Calculated properties

Q: What does PBEsol give for In$_{4}$Ga$_{3}$P$_{5}$As$_{2}$ in R3m?
A: The cell length a is 4.069 Å, the c-axis lattice parameter is 69.92 Å, the volumetric mass density is 4.837 g/cc and the mean nearest-neighbour (NN) spacing is 2.470 Å.

Task: estimate the PBEsol result for HfZrTiN3 in P3m1 (-1.5% biaxial strain in the (0001) plane).
Answer: cell length a 3.089 Å, c-axis lattice parameter 7.741 Å, volumetric mass density 9.334 g/cc, mean nearest-neighbour (NN) spacing 2.178 Å, distance from zirconium to the closest atom in its first coordination shell 2.244 Å and longest Zr bond length in the first coordination shell 2.270 Å

Task: estimate the PBE result for Ag3In3Sb2 in Pmm2 (at 4 GPa).
Answer: cell length a 4.417 Å, lattice parameter b 6.064 Å, c-axis lattice parameter 6.768 Å, volumetric mass density 8.349 g/cc, mean nearest-neighbour (NN) spacing 2.923 Å and Sb-site bond length averaged over the 10 nearest neighbours 3.201 Å

Q: What does PBE give for Zn$_{2}$Sc$_{2}$O$_{5}$ in P6$_{3}$/mmc ((11-20) in-plane biaxial strain of -1.5%)?
A: The cell length a is 3.345 Å, the c-axis lattice parameter is 22.78 Å, the volumetric mass density is 4.458 g/cc, the mean nearest-neighbour (NN) spacing is 1.999 Å, the distance from zinc to the closest atom in its first coordination shell is 1.969 Å and the longest Zn bond length in the first coordination shell is 2.043 Å.

Q: What does PBE+D3(BJ) give for HfPtS2Se2 in Pm?
A: The cell length a is 5.789 Å, the lattice parameter b is 3.651 Å, the c-axis lattice parameter is 5.945 Å, the volumetric mass density is 7.872 g/cc, the mean nearest-neighbour (NN) spacing is 2.479 Å and the conventional unit cell angle β is 90.86 deg.

Q: What does PBE+D3(BJ) give for β-BiI?
A: The cell length a is 14.55 Å, the lattice parameter b is 4.371 Å, the c-axis lattice parameter is 10.48 Å, the volumetric mass density is 7.077 g/cc, the mean nearest-neighbour (NN) spacing is 3.088 Å and the conventional unit cell angle β is 108.9 deg.
In experiments on it, a = 14.353, b = 4.423, c = 10.476 Å (beta, monoclinic base-centred, single crystal, 296 K, single-crystal X-ray diffraction, on the paper's own axes).

Task: estimate the r²SCAN result for HfTi$_{7}$Si$_{8}$ in Cm.
Answer: cell length a 10.05 Å, lattice parameter b 7.304 Å, c-axis lattice parameter 6.563 Å, volumetric mass density 5.088 g/cc, mean nearest-neighbour (NN) spacing 2.483 Å and conventional unit cell angle β 90.29 deg

Q: What does PBE give for CuAg$_{3}$Cl$_{4}$ in P-43m?
A: The cell length a is 5.889 Å, the volumetric mass density is 4.301 g/cc and the mean nearest-neighbour (NN) spacing is 2.452 Å.

Task: estimate the PBEsol result for VGe$_{2}$Sb in R3m ((0001) in-plane biaxial strain of +0.8%).
Answer: cell length a 3.661 Å, c-axis lattice parameter 19.98 Å, volumetric mass density 6.827 g/cc, mean nearest-neighbour (NN) spacing 2.577 Å, distance from germanium to the closest atom in its first coordination shell 2.525 Å and longest Ge bond length in the first coordination shell 3.024 Å

Q: What does PBE give for alpha-Al2S3 in P61 (+2% biaxial strain in the (0001) plane)?
A: The cell length a is 6.758 Å, the c-axis lattice parameter is 17.11 Å, the volumetric mass density is 2.211 g/cc, the mean nearest-neighbour (NN) spacing is 2.273 Å, the distance from sulfur to the closest atom in its first coordination shell is 2.251 Å and the longest S bond length in the first coordination shell is 2.477 Å.
Experimentally, unstrained Al2S3 (P61) has a = 6.491, c = 17.169 Å and a density of 2.37 g/cm³.

Task: estimate the PBEsol result for Hg$_{6}$SeS$_{2}$Te$_{3}$ in P31m.
Answer: cell length a 7.630 Å, c-axis lattice parameter 7.237 Å, volumetric mass density 7.871 g/cc, mean nearest-neighbour (NN) spacing 2.631 Å, distance from tellurium to the closest atom in its first coordination shell 2.767 Å and longest Te bond length in the first coordination shell 2.817 Å

Q: What does PBE give for α-Si$_{3}$N$_{4}$ in P31c?
A: The cell length a is 7.809 Å, the c-axis lattice parameter is 5.660 Å, the volumetric mass density is 3.117 g/cc, the mean nearest-neighbour (NN) spacing is 1.739 Å, the distance from nitrogen to the closest atom in its first coordination shell is 1.733 Å and the longest N bond length in the first coordination shell is 1.761 Å.
As measured, it has a = 7.748, c = 5.618 Å (α, 298 K) and a density of 3.18 g/cm³ (α hexagonal, theoretical density).

Task: estimate the PBEsol result for α-quartz SiO2 in P3221 (+2% biaxial strain in the (0001) plane).
Answer: cell length a 5.058 Å, c-axis lattice parameter 5.439 Å, volumetric mass density 2.484 g/cc, mean nearest-neighbour (NN) spacing 1.622 Å, distance from oxygen to the closest atom in its first coordination shell 1.622 Å and longest O bond length in the first coordination shell 1.624 Å
In experiments on unstrained SiO2 (quartz, P3121), a = 4.913, c = 5.405 Å (298 K) and the density is 2.6 g/cm³ (citrine variety).

Q: What does LDA give for Fe$_{2}$CoNiB$_{2}$ in Fmm2?
A: The cell length a is 4.094 Å, the lattice parameter b is 6.839 Å, the c-axis lattice parameter is 7.053 Å, the volumetric mass density is 8.441 g/cc and the mean nearest-neighbour (NN) spacing is 2.082 Å.

Task: estimate the PBE result for W$_{3}$Ag in P2/m ((001) in-plane biaxial strain of +0.5%).
Answer: cell length a 2.714 Å, lattice parameter b 4.573 Å, c-axis lattice parameter 5.404 Å, volumetric mass density 16.58 g/cc, mean nearest-neighbour (NN) spacing 2.711 Å and distance from silver to the closest atom in its first coordination shell 2.714 Å

Q: What does PBE give for hexagonal diamond Si in P6$_{3}$/mmc?
A: The cell length a is 3.850 Å, the c-axis lattice parameter is 6.363 Å, the volumetric mass density is 2.284 g/cc, the mean nearest-neighbour (NN) spacing is 2.363 Å, the distance from silicon to the closest atom in its first coordination shell is 2.363 Å and the longest Si bond length in the first coordination shell is 2.380 Å.
Experimentally, it has a = 3.8, c = 6.28 Å (δ, hP4, metastable, decompressed from β-Si). Experimentally, Si (diamond cubic, Fd-3m) has a density of 2329 kg/m³ (298 K).

Task: estimate the PBE result for NbSiC$_{2}$ in P3m1 ((0001) in-plane biaxial strain of +2%).
Answer: cell length a 3.276 Å, c-axis lattice parameter 16.39 Å, volumetric mass density 4.742 g/cc, mean nearest-neighbour (NN) spacing 1.980 Å, distance from carbon to the closest atom in its first coordination shell 1.907 Å and longest C bond length in the first coordination shell 2.151 Å

Q: What does r²SCAN give for cubic PbHfO$_{3}$ in Pm-3m?
A: The cell length a is 4.119 Å.

Task: estimate the PBE result for cubic Ba$_{2}$BiTaO$_{6}$ in Fm-3m.
Answer: cell length a 8.675 Å, volumetric mass density 7.739 g/cc, mean nearest-neighbour (NN) spacing 2.250 Å and shortest distance between bismuth and a neighbouring atom 2.335 Å

Task: estimate the PBE+D3(BJ) result for W$_{3}$MoS$_{8}$ in Imm2.
Answer: cell length a 3.153 Å, lattice parameter b 24.22 Å, c-axis lattice parameter 5.461 Å, volumetric mass density 7.198 g/cc, mean nearest-neighbour (NN) spacing 2.404 Å and distance from sulfur to the closest atom in its first coordination shell 2.399 Å

Task: estimate the PBE result for LiGaTi$_{2}$O$_{6}$ in P4/mmm.
Answer: cell length a 3.862 Å, c-axis lattice parameter 7.628 Å, volumetric mass density 3.917 g/cc and mean nearest-neighbour (NN) spacing 2.069 Å

Task: estimate the PBE result for Cd$_{3}$ZnSeTe$_{3}$ in R3m.
Answer: cell length a 4.526 Å, c-axis lattice parameter 44.46 Å, volumetric mass density 5.459 g/cc and mean nearest-neighbour (NN) spacing 2.718 Å

Task: estimate the PBE result for Mg$_{2}$VAu$_{5}$B$_{2}$ in P4/mbm.
Answer: cell length a 9.753 Å and c-axis lattice parameter 3.282 Å

Task: estimate the PBE result for Ti3Hf2Nb3Si8 in Pmm2.
Answer: cell length a 3.640 Å, lattice parameter b 7.595 Å, c-axis lattice parameter 9.212 Å, volumetric mass density 6.546 g/cc and mean nearest-neighbour (NN) spacing 2.612 Å

Task: estimate the PBEsol result for AlZn in P-6m2.
Answer: cell length a 2.795 Å, c-axis lattice parameter 4.576 Å, volumetric mass density 4.955 g/cc and mean nearest-neighbour (NN) spacing 2.795 Å

Task: estimate the PBEsol result for CoZnO$_{2}$ in P3m1 (spin-restricted).
Answer: cell length a 2.992 Å, c-axis lattice parameter 5.563 Å, volumetric mass density 6.019 g/cc and mean nearest-neighbour (NN) spacing 1.912 Å

Q: What does r²SCAN give for Ca$_{2}$H$_{3}$PO$_{6}$ in P-62m (uniaxially strained by +1.2% along [0001])?
A: The cell length a is 6.484 Å, the c-axis lattice parameter is 3.457 Å, the volumetric mass density is 2.772 g/cc, the mean nearest-neighbour (NN) spacing is 1.399 Å, the distance from phosphorus to the closest atom in its first coordination shell is 1.475 Å and the longest P bond length in the first coordination shell is 1.475 Å.

Task: estimate the r²SCAN result for Sn$_{2}$CGe in P-4m2 (at 6 GPa).
Answer: cell length a 3.846 Å, c-axis lattice parameter 5.546 Å, volumetric mass density 6.519 g/cc, mean nearest-neighbour (NN) spacing 2.311 Å, distance from germanium to the closest atom in its first coordination shell 2.513 Å and longest Ge bond length in the first coordination shell 2.513 Å

Q: What does LDA give for KNO3 phase IV in Pnma (+2% biaxial strain in the (001) plane)?
A: The cell length a is 5.998 Å, the lattice parameter b is 5.368 Å, the c-axis lattice parameter is 8.746 Å, the volumetric mass density is 2.385 g/cc, the mean nearest-neighbour (NN) spacing is 1.541 Å and the distance from oxygen to the closest atom in its first coordination shell is 1.250 Å.
As measured, KNO3 (Pnma) has a = 6.431, b = 5.414, c = 9.166 Å (298 K, diffraction, on the paper's own axes). As measured, unstrained KNO3 (Pnma) has a density of 2.109 g/cm³ (specific gravity).

Task: estimate the r²SCAN result for LaHg$_{2}$ in P6/mmm ((0001) in-plane biaxial strain of -2%).
Answer: cell length a 4.916 Å, c-axis lattice parameter 3.791 Å, volumetric mass density 11.30 g/cc, mean nearest-neighbour (NN) spacing 3.030 Å, distance from lanthanum to the closest atom in its first coordination shell 3.413 Å and longest La bond length in the first coordination shell 3.791 Å
In the lab, unstrained LaHg2 (AlB2 type, P6/mmm) shows a = 4.958, c = 3.64 Å.

Q: What does PBEsol give for Mg$_{4}$ZrN$_{4}$ in P-43m?
A: The cell length a is 4.906 Å, the volumetric mass density is 3.438 g/cc and the mean nearest-neighbour (NN) spacing is 2.105 Å.

Task: estimate the r²SCAN result for NbSi$_{2}$C$_{3}$ in I-4m2.
Answer: cell length a 3.166 Å, c-axis lattice parameter 13.96 Å, volumetric mass density 4.393 g/cc and mean nearest-neighbour (NN) spacing 1.934 Å